DFT results

PET-OMat-S (machine-learned potential) predicts that Pb2ZrTiO6 (space group P4mm) has an atomic volume of 14.3 A^3/atom.
MACE-MPA-0+D3(BJ) (machine-learned potential) predicts that tetragonal TiPbO3 has an atomic volume of 13.5 A^3/atom. In experiments on TiPbO3 (P4mm), the volume is 12.62 Å³/atom (298 K, diffraction).